{"compound": "ZnCuP", "space_group": "P-62m", "method": "HSE06 hybrid DFT", "calculated band gap [eV]": 0.00}
{"compound": "TiIrGa5", "space_group": "P4/mmm", "method": "HSE06 hybrid DFT", "lowest optical phonon at the zone centre (negative if imaginary) [cm⁻¹]": 75.52}
{"compound": "BaSrNb2O6", "space_group": "Fm-3m", "system": "P = 7.5 GPa", "method": "DFT-LDA", "volume [Å³/atom]": 12.4}
{"compound": "A15 V3Si", "space_group": "Pm-3n", "method": "HSE06 hybrid DFT", "remark": "doubtful: the cell's symmetry or starting geometry may have kept it from a lower structure; without LO-TO splitting", "top optical phonon [cm-1]": 348}
{"compound": "Cu4TiTe4", "space_group": "I-42m", "system": "+1.5% [110] uniaxial strain", "method": "HISS+SOC", "calculated band gap [eV]": 1.56}
{"compound": "Pb4SSe2Te", "space_group": "R3m", "method": "HSE06 hybrid DFT", "volume [Å³/atom]": 29.9}
{"compound": "AuSnSb", "space_group": "P3m1", "system": "P = 6 GPa", "method": "vdW-DF-cx", "remark": "without LO-TO splitting", "top optical phonon [cm-1]": 146}
{"compound": "NbO", "space_group": "P-6m2", "method": "r2SCAN meta-GGA", "remark": "without LO-TO splitting", "top optical phonon [cm-1]": 386}
{"compound": "LiMgLaPd2", "space_group": "I-4m2", "system": "uniaxial strain ∥ [100]: +1.6%, transverse dimensions constant", "method": "OFR2", "density of states within about 0.2 eV of the Fermi level [states/eV per atom]": 0.484, "energy relative to the unstrained cell [meV/atom]": 1.304, "uniaxial stress, positive in tension [GPa]": 1.470}
{"compound": "InGaS3", "space_group": "Cmc21", "system": "-0.75% (010) biaxial strain", "method": "r2SCAN+D3(BJ)", "lattice constant a [Å]": 3.734, "lattice constant b [Å]": 19.35, "lattice constant c [Å]": 6.109, "density [g/cm³]": 4.225, "mean distance to the nearest neighbour [Å]": 2.321, "shortest distance from Ga to its first shell of neighbours [Å]": 2.223, "measured": "InGaS3 (Cmc21): a = 3.811, b = 19.06, c = 6.194 Å (on the paper's own axes)"}
{"compound": "Mg2AsP7", "space_group": "P1", "system": "+1% (001) biaxial strain", "method": "GGA-PBEsol", "energy relative to the unstrained cell [meV/atom]": 1.314, "mean in-plane stress, positive in tension [GPa]": 1.052}
{"compound": "AlRu", "space_group": "P4/mmm", "method": "BEEF-vdW", "density of states within about 0.4 eV of the Fermi level [states/eV per atom]": 0.797}
{"compound": "Mg2YCo2", "space_group": "I4/mmm", "method": "PET-OMat-S (machine-learned potential)", "volume [Å³/atom]": 18.3}
{"compound": "Zn8SeTe7", "space_group": "P-42m", "method": "PET-MAD-S 1.6 (machine-learned potential)", "lowest optical phonon at the zone centre (negative if imaginary) [cm⁻¹]": 49.91}
{"compound": "Ca3ZnO4", "space_group": "Cmmm", "system": "-0.8% [001] uniaxial strain", "method": "mTASK", "calculated smallest direct gap [eV]": 5.118}
{"compound": "Rb2AuCl", "space_group": "R-3m", "method": "r2SCAN meta-GGA", "volume [Å³/atom]": 39.0}